First-principles data

* NaV5Nb4O18 [Cm]: PBE+U atomic volume 11.4 Å³ per atom
* Cs2Pb2Cl3I3 [P-4m2]: DFT-PBEsol crystallographic density D_x 4.551 g/cc, mean nearest-neighbour distance 3.162 Å, a-axis length 5.974 Å, lattice parameter c 11.94 Å, average distance from the Pb site to its 6 nearest neighbors 2.992 Å
* cubic Laves phase LuAl2 [Fd-3m], +1.5% biaxial strain in the (001) plane: DFT-PBEsol N(E) within ~0.2 eV of E_F 0.593 states/eV per atom
* Ga2PAs [P3m1], shear strain of +4.5% between the [11-20] and [1-100] directions: DFT-r2SCAN (remark: doubtful) conduction-band effective mass 0.17 m₀
* HgZnSe2 [P3m1], +1.6% (10-10) biaxial strain: MACE-MPA-0 (machine-learned potential) atomic volume 27.6 Å³ per atom
* InAsO4 [Cmcm]: DFT-PBE isotropic aggregate V_S 2.644 km/s, θ_D^el 366.2 K
* PtIr2Al6 [Pmmm], +1% biaxial strain in (001), no Poisson relaxation: DFT-PBE calculated E_gap 0.00 eV
* GeS [P63/mmc]: DFT (LDA) atomic volume 18.9 Å³ per atom [expt.: GeS (Pnma): volume 20.54 Å³/atom (diffraction)]